Measurements on MnLiAs (P4/nmm) find an ordered moment of 3.72 μB (tetragonal, antiferromagnetic, for Mn, 1.6 K, neutron powder diffraction). Calculations on MnLiAs [P4/nmm] with DFT (PBE) yield a maximum atom-resolved spin moment of 3.922 μB.